First-principles data

DFT-LDA gives ordered ZnS0.25Se0.5Te0.25 (space group Pmm2) a cell volume per atom of 22.3 A^3/atom.
DFT-LDA gives InAlO3 (space group R3c) a formation energy from the elements of -2.63 eV atom⁻¹.
DFT (PBEsol) gives ordered Mg0.5Cd0.5Se0.75S0.25 (space group P1) a transverse wave speed cT in a polycrystalline solid of 1.840 km s⁻¹ and a Debye temperature ΘD from the average sound velocity of 209.5 K.
PET-OMat-S (machine-learned potential) gives Ta5Cu (space group P4/mmm) a cell volume per atom of 17.2 A^3/atom.
PET-OMAD-S+D3(BJ) (machine-learned potential) gives SrTiO3 (space group R-3) (biaxial ε∥ = +3%, (10-10) plane) a cell volume per atom of 13.1 A^3/atom. Measurements on unstrained SrTiO3 (Pm-3m) find a volume of 11.85 Å³/atom (diffraction).
DFT (PBEsol) gives NbRuSi (space group P-6m2) a Debye temperature ΘD from the average sound velocity of 457.1 K.
MACE-MPA-0 (machine-learned potential) gives MgYNiCu (space group F-43m) a polycrystalline longitudinal elastic wave velocity vl of 3.993 km s⁻¹, a transverse wave speed cT in a polycrystalline solid of 1.669 km s⁻¹ and a Debye temperature ΘD from the average sound velocity of 214.4 K.
DFT (PBEsol) gives NbPt (space group Pmma) (+5.4% shear strain between [010] and [001]) a DOS within ~0.2 eV of EF of 0.858 states/eV per atom, a mean carrier speed at the Fermi energy of 4.005 10⁵ m/s, an E_strain of 11.60 meV atom⁻¹ and a shear stress σs of 4.181 GPa.
optB88-vdW gives NiCu5 (space group C2/m) a DOS within ~0.4 eV of EF of 0.434 states/eV per atom.
r2SCAN+SOC predicts that Ti7NbC4 (space group R3m) has a formation energy from the elements of -0.76 eV atom⁻¹.
PET-OMat-S (machine-learned potential) gives Ce2Zn2Al4SiGe (space group Amm2) a cell volume per atom of 19.2 A^3/atom.
HSE06 hybrid DFT gives TiSiO4 (space group Cmmm) (under 15 GPa) a calculated minimum direct band gap of 2.712 eV.
DFT (PBEsol) predicts that ordered In0.6Ga0.4Bi (space group R3m) has a cell volume per atom of 35.4 A^3/atom.
WC predicts that Rh2Sb (space group Fm-3m) has a DOS within ~0.2 eV of EF of 0.417 states/eV per atom and a mean carrier speed at the Fermi energy of 7.085 10⁵ m/s.
PET-OMat-S (machine-learned potential) gives Ba2IrPtO6 (space group Fm-3m) (remark: not the ground state; without LO-TO splitting) a highest-frequency Γ mode without LO–TO splitting of 524 cm^-1.
DFT (PBEsol) gives TaV2C2 (space group Immm) a bulk modulus K of 244 GPa.
PET-MAD-S 1.6 (machine-learned potential) predicts that Al5B2P2As5 (space group R3m) has a formation energy from the elements of -0.32 eV atom⁻¹.
r2SCAN meta-GGA gives La2Rh (space group P-3m1) a DOS within ~0.2 eV of EF of 0.993 states/eV per atom, a mean carrier speed at the Fermi energy of 3.684 10⁵ m/s, a direction-averaged ωp of 3.773 eV, a bare in-plane plasma frequency ωp,ab of 3.727 eV, a Drude plasma energy ħω_p along the c axis of 3.863 eV and an orientationally averaged ρλ figure of merit of 15.39 10⁻¹⁶ Ω m².
PET-OMAD-S (machine-learned potential) gives Zr2Ru (space group I4/mmm) a lowest q = 0 optical phonon frequency ν_opt (minus sign if imaginary) of 157.4 cm^-1.
TM predicts that SrPd2As2 (space group Fmmm) has a DOS within ~0.4 eV of EF of 0.419 states/eV per atom.
DFT-LDA gives ilmenite-type NaMnCl3 (biaxial ε∥ = +1.5%, (11-20) plane) a maximum local spin moment of 4.607 μ_B.
rev-vdW-DF2 gives PtSi (space group Pm-3m) a cell volume per atom of 14.6 A^3/atom. In experiments on PtSi (Pnma), the volume is 14.79 Å³/atom (diffraction).
WC gives SrV2O6 (space group C2/m) (remark: doubtful) an average electron effective mass of 1.98 mₑ.
DFT (PBEsol) predicts that Tl2AsPF8 (space group C2) has a formation energy from the elements of -2.06 eV atom⁻¹.